- orthorhombic TiV2C [Cmcm, orthorhombic]: HSE06 hybrid DFT formation energy per atom -0.52 eV atom⁻¹
- tetragonal SrCaRu2SiGe [P4mm, tetragonal]: HSE06 hybrid DFT theoretical energy gap 0.00 eV
- tetragonal BaSrCa2Bi2O [I4mm, tetragonal]: vdW-DF3-opt2 harmonic mean of the directional hole effective masses 0.176 m_e, Voigt–Reuss–Hill shear modulus 27.09 GPa, polycrystalline Young's modulus (Hill) 66.75 GPa, elastic tensor component C11 82.86 GPa, elastic tensor component C12 31.41 GPa
- orthorhombic GaB2As2Sb [Imm2, orthorhombic]: PET-OMAD-S (machine-learned potential) Debye temperature derived from elastic moduli 395.8 K
- alpha-cadmium diphosphide: GGA-PBEsol lowest zone-center optical phonon frequency (negative if imaginary) 56.19 cm⁻¹, isotropic average of the lattice thermal conductivity tensor at 300 K 9.318 W/(m·K), Tr(κL)/3 at 300 K with zero isotopic mass variance 9.517 W/(m·K); vs experiment: CdP2 (P43212): thermal conductivity = 15 W/(m K) (single crystal, 300 K)
- rhombohedral RbInO2 [R3m, rhombohedral]: TM theoretical smallest valence-to-conduction band gap at the same k-point 2.382 eV
- tetragonal copper cobalt tin sulfide [I-42m, tetragonal]: r2SCAN meta-GGA (remark: not the ground state) magnetic moment per atom 0.38 Bohr magnetons per atom
- SnPb3C2Ge2 [Pmm2]: GGA-PBEsol lowest zone-center optical phonon frequency (negative if imaginary) 25.50 cm⁻¹
- V2GaC [R3m]: HSE06 hybrid DFT D(E) averaged from about 0.2 eV below to about 0.2 eV above EF 0.415 states/eV per atom, Fermi-surface average of vF 4.227 10⁵ m/s
- hexagonal Pt5Rh [P-62m, hexagonal]: GGA-PBEsol Voigt–Reuss–Hill shear modulus 70.94 GPa, polycrystalline Young's modulus (Hill) 196.5 GPa, elastic tensor component C11 458.4 GPa, elastic tensor component C12 217.6 GPa, elastic tensor component C13 202.1 GPa, elastic tensor component C33 403.9 GPa
- rhombohedral ordered Sn0.75Si0.25O2 [R-3, rhombohedral]: PET-OMat-S (machine-learned potential) V/N 10.4 Å³/atom
- rhombohedral TlAlPAs [R3m, rhombohedral]: HSE06 hybrid DFT V/N 25.0 Å³/atom
- monoclinic GaAl3P3Sb [Cm, monoclinic], -2% [010] uniaxial strain: PET-OMat-S (machine-learned potential) (remark: without LO-TO splitting) highest phonon wavenumber at q = 0 (without LO–TO splitting) 412 cm⁻¹
- Heusler FeCo2Ge, +0.8% [111] uniaxial strain: HSE06 hybrid DFT V/N 11.7 Å³/atom
- rhombohedral TaMo6 [R-3m, rhombohedral]: GGA-PBEsol K0 271 GPa
- SrAg2GaAl [Imm2], on the lattice of SrAg2GaSn: r2SCAN+D3(BJ) D(E) averaged from about 0.2 eV below to about 0.2 eV above EF 0.435 states/eV per atom
- CdZn5S4Te2 [P3m1]: HSE06 hybrid DFT CBM effective mass 0.18 m_e
- monoclinic Mg3Pt6CoNi2 [C2/m, monoclinic]: AM05 (remark: doubtful) magnetic moment per atom 0.28 Bohr magnetons per atom
- α-cristobalite-like carbon dioxide: DFT-LDA formation energy per atom -1.22 eV atom⁻¹
- orthorhombic ordered Hg0.25Zn0.75Te [Amm2, orthorhombic]: DFT-LDA theoretical smallest valence-to-conduction band gap at the same k-point 0.664 eV
- tetragonal CaLaNi [I4mm, tetragonal]: HISS+SOC D(E) averaged from about 0.2 eV below to about 0.2 eV above EF 0.764 states/eV per atom
- monoclinic ordered Sn0.25Si0.125Ge0.625 [Cm, monoclinic], biaxially strained by +3% in the (001) plane, cell otherwise fixed: PET-MAD-S 1.6 (machine-learned potential) energy difference ΔE with respect to the unstrained lattice 18.12 meV per atom, mean in-plane stress σ∥ (positive = tensile) 3.595 GPa
- CaIr2O6 [P-31m], on the lattice of BaIr2O6: rSCAN theoretical energy gap 0.00 eV
- cubic Ca3PBr3 [Pm-3m, cubic]: HSE06 hybrid DFT V/N 29.1 Å³/atom